{"formula": "Ta2W3Os4", "sg": "I4/mmm", "xc": "r²SCAN", "density ρ [g/cc]": 19.74, "cohesive energy per atom [eV per atom]": 7.97, "total density of states (TDOS) at E_F [per eV per atom]": 0.74}
{"formula": "BaZnGe", "sg": "P63/mmc", "xc": "GGA-PBE", "net spin moment [Bohr magnetons per atom]": 0.00}
{"formula": "PdBrF", "sg": "P3m1, trigonal", "xc": "HSE", "computed direct gap E_g^dir [eV]": 2.58}
{"formula": "berlinite AlPO4", "sg": "P3121", "xc": "HSE", "V/N [A^3/atom]": 13.4, "measured": "volume 12.88 Å³/atom (298 K, diffraction)"}
{"formula": "Hg₂MnF₆", "sg": "P3̄1m, trigonal", "xc": "r2SCAN+U", "maximum on-site magnetic moment [Bohr magnetons]": 4.24, "saturation magnetisation μ_0M_s [T]": 0.00, "energy gain of the FM state over the most stable alternative spin configuration [meV per magnetic atom]": -5}
{"formula": "WRe2Ni", "sg": "Cmcm", "xc": "r²SCAN", "incompressibility [GPa]": 324}
{"formula": "MnCl₃", "sg": "C2/m, monoclinic", "case": "double counting: following, kelvin: 600", "xc": "PBEsol+DMFT at 600 K with no U on the anions, paramagnetic", "DMFT spectral gap in the paramagnetic state [eV]": 0.7, "largest long-lived local moment along one axis in paramagnetic DMFT [Bohr magnetons]": 4.0, "largest equal-time local moment along one axis in DMFT [Bohr magnetons]": 4.11}
{"formula": "SrMg₃GeN₄", "sg": "Cm, monoclinic", "xc": "r²SCAN", "computed electronic band gap [eV]": 1.72}
{"formula": "Na₂TeO₃", "sg": "P3̄, trigonal", "xc": "HSE", "computed electronic band gap [eV]": 4.47}
{"formula": "NaNiF4", "sg": "P21/c", "xc": "r2SCAN+U", "V/N [A^3/atom]": 11.9}
{"formula": "Li₄Fe₃VO₈", "sg": "Cmm2, orthorhombic", "xc": "r2SCAN+U", "net spin moment [Bohr magnetons per atom]": 0.00}
{"formula": "Er₃O₃BrCl₂", "sg": "C2/m, monoclinic", "xc": "GGA-PBE", "E_form [eV per atom]": -3.04}